DFT-PBEsol run on Ge₃Si₃N₈ (space group No. 5), -2% biaxial strain in the (100) plane finished: a-axis length = 9.381 Å, lattice constant b = 6.505 Å, c lattice constant = 6.445 Å, theoretical density = 4.796 g/cm^3, average nearest-neighbour interatomic distance = 1.754 Å, smallest first-neighbour distance of silicon = 1.723 Å
DFT-PBEsol run on MoGe (space group No. 198), on the lattice of RuGe finished: density of states N(E) averaged over approximately EF ± 0.2 eV = 0.674 states/eV per atom
PBE0@PBE run on W3MoS4Se4 (space group Cm), +1.6% biaxial strain in the (100) plane, other dimensions held finished: theoretical VBM–CBM gap = 1.9 eV
rVV10 run on PbHgSe2 (space group P3m1) finished: a-axis length = 4.441 Å, c lattice constant = 8.272 Å, theoretical density = 6.648 g/cm^3, average nearest-neighbour interatomic distance = 2.783 Å
DFT-PBE run on Cd2LaTaN4 (space group I-4m2), at 12 GPa finished: average volume per atom = 13 A^3/atom
PBE+D2 run on ZrSi (zirconium monosilicide) (space group No. 216) finished: relative total energy (Pnma phase taken as zero) = 1559 meV atom⁻¹
PET-OMat-S (machine-learned potential) run on Pb₆S₅Se (space group No. 12), -3% biaxial strain in the (100) plane finished: E(ε) − E(0) = 14.62 meV atom⁻¹, average in-plane normal stress (+ tensile, − compressive) = -2.977 GPa
DFT-PBE run on TaN (tantalum nitride) (space group No. 109), -1.5% biaxial strain in the (110) plane finished: E(ε) − E(0) = 11.71 meV atom⁻¹, average in-plane normal stress (+ tensile, − compressive) = -11.79 GPa
MACE-MPA-0 (machine-learned potential) run on CaMgV₂P₄ (space group No. 123) finished: lowest zone-center optical phonon frequency (negative if imaginary) = -87.53 cm⁻¹
DFT-PBE run on hcp iron (space group No. 194) finished: C13 = 148.5 GPa, C33 = 611.4 GPa, C44 = 170.7 GPa
DFT-PBE run on Ga4Al2P3As3 (space group P3m1), on the lattice of In4Al2P3As3 finished: shear modulus (VRH average) = 35.16 GPa, Young's modulus (Voigt–Reuss–Hill average) = 76.13 GPa, C11 = 81.04 GPa, C12 = 9.75 GPa, C13 = 0.91 GPa, C33 = 88.35 GPa
rev-vdW-DF2 run on InB₂N₃ (space group No. 193) finished: electron effective mass m* = 0.87 mₑ
DFT-PBEsol run on ZrNiAl (space group No. 189), +1% biaxial strain in the (11-20) plane finished: density of states N(E) averaged over approximately EF ± 0.2 eV = 0.552 states/eV per atom
SCAN run on zinc-blende InAs (space group F-43m) finished: average volume per atom = 28 A^3/atom [expt.: volume = 27.79 Å³/atom (diffraction)]
SevenNet-l3i5 (machine-learned potential) run on Fe₂NiB (space group No. 82), +1% biaxial strain in the (001) plane finished: average volume per atom = 10 A^3/atom
MACE-MPA-0 (machine-learned potential) run on ScAu₂NiO₄ (space group No. 164) (remark: not the ground state; without LO-TO splitting) finished: top zone-centre optical mode = 609 cm⁻¹
DFT-r2SCAN run on ThZn₂ (space group No. 191) finished: density of states N(E) averaged over approximately EF ± 0.2 eV = 1.021 states/eV per atom, average electron speed at the Fermi level = 3.472 10⁵ m/s
DFT (LDA) run on Bi₂Ga₂As₃Br₃, two-dimensional crystal, on the lattice of Bi2In2As3Br3 finished: theoretical min. direct gap = 0.746 eV
DFT-r2SCAN run on Ta₂NbC₃ (space group No. 187) (remark: doubtful: the k-mesh, or the interpolation on it, may be too coarse) finished: a-axis length = 3.711 Å, c lattice constant = 13.21 Å, average nearest-neighbour interatomic distance = 2.143 Å, smallest first-neighbour distance of carbon = 2.143 Å, d_max from C to its first coordination shell = 2.208 Å
DFT-PBEsol run on NbTi₃Si₃Ge (space group No. 6) finished: lowest zone-center optical phonon frequency (negative if imaginary) = 53.83 cm⁻¹
DFT-PBEsol run on Ge₃Si (space group No. 160), -1.2% biaxial strain in the (11-20) plane finished: theoretical VBM–CBM gap = 0.2 eV
DFT-PBE run on Zn₃InGaO₆ (space group No. 160) finished: average volume per atom = 12 A^3/atom
DFT-PBEsol run on NaYCdN2 (space group P-4m2) finished: ΔEf = -0.3 eV/atom
DFT-PBE run on In3Ga3As5Sb (space group Cm), +2.25% uniaxial strain along [010] finished: a-axis length = 14.10 Å, lattice constant b = 4.363 Å, c lattice constant = 11.99 Å, theoretical density = 5.207 g/cm^3, average nearest-neighbour interatomic distance = 2.579 Å, smallest first-neighbour distance of antimony = 2.670 Å